Computed values

| formula | space group | case | experimental value | theory | remark | result |
|---|---|---|---|---|---|---|
| Ga$_{5}$AlP$_{2}$NAs$_{3}$ | Pm | - | - | PBEsol | - | volume 19.7 Å³/atom |
| ordered TiPtGe$_{0.5}$Si$_{0.5}$ | P-4m2 | Au dopant on a Pt site, site fraction 1/16 | - | r2SCAN | - | lattice constant a 4.181 Å; lattice constant c 5.918 Å; mean distance from the doped site to its 8 nearest neighbours 2.604 Å; change in volume per atom 0.369 % |
| Al$_{2}$NP | R3m | - | - | r²SCAN+rVV10 | - | formation energy -0.82 eV/atom |
| NiAuSn$_{8}$ | C222 | - | - | r2SCAN | - | formation energy 0.01 eV/atom |
| PdF4 | I41md | Pt substituting for Pd, 1 in 6 | - | RPBE | - | theoretical widest gap near the Fermi level 0.657 eV; theoretical gap between filled and empty levels 0.657 eV |
| HfNiSi2 | Pmn21 | - | - | vdW-DF | doubtful: it includes the strain energy of another functional's geometry | formation energy -0.34 eV/atom |
| Cd$_{2}$AsPSe$_{6}$ | R3 | - | - | r²SCAN+D3(BJ) | - | bulk modulus 28 GPa |
| BaSr$_{2}$Ti$_{3}$O$_{9}$ | P3m1 | - | - | PBEsol | - | hole mass (harmonic mean over directions) 1.129 m_e |
| ordered Mg$_{0.5}$Cd$_{0.5}$Cl$_{2}$ | C2/m | 2D sheet, 1 ML | - | HSE06 | - | theoretical smallest direct gap 5.729 eV |
| BaBiO$_{2}$Cl | Cmcm | (100) slab, film 8.7 angstroms in thickness | bulk BaBiO2Cl (Cmcm): band gap = 3.71 eV (powder, UV-vis diffuse reflectance) | HSE06 | - | theoretical band gap 2.49 eV |
| Hg$_{2}$PBr | R3m | 2D sheet, 3 monolayers | - | PBE+D3(BJ) | doubtful | work function 3.85 eV |
| TiSTe | P3m1 | 2D sheet, 1 ML | - | PBE+D3(BJ) | - | cleavage energy 0.55 J/m2 |
| KHgAs | P63/mmc | (11-20) surface, 4.5 Å film | - | r2SCAN | - | mean distance to the nearest neighbour 2.749 Å; distance between the film's outermost nuclei 4.154 Å; shortest distance between two atoms 2.496 Å |
| NbPS | Immm | (001) slab, film 6.0 angstroms in thickness | - | LDA | - | work function 5.33 eV |
| wurtzite Si$_{0.5}$Ge$_{0.5}$ | P6$_{3}$mc | (10-10) slab, 3.4 Å layer with hydrogen surface passivation | - | PBE | - | electron affinity 3.30 eV |
| orthorhombic tridymite (SiO$_{2}$) | C222$_{1}$ | (110) slab, film 4.4 angstroms in thickness | SiO2 (phase not stated): electron affinity = 0.9 eV | PBE+D3(BJ) | - | electron affinity 2.69 eV |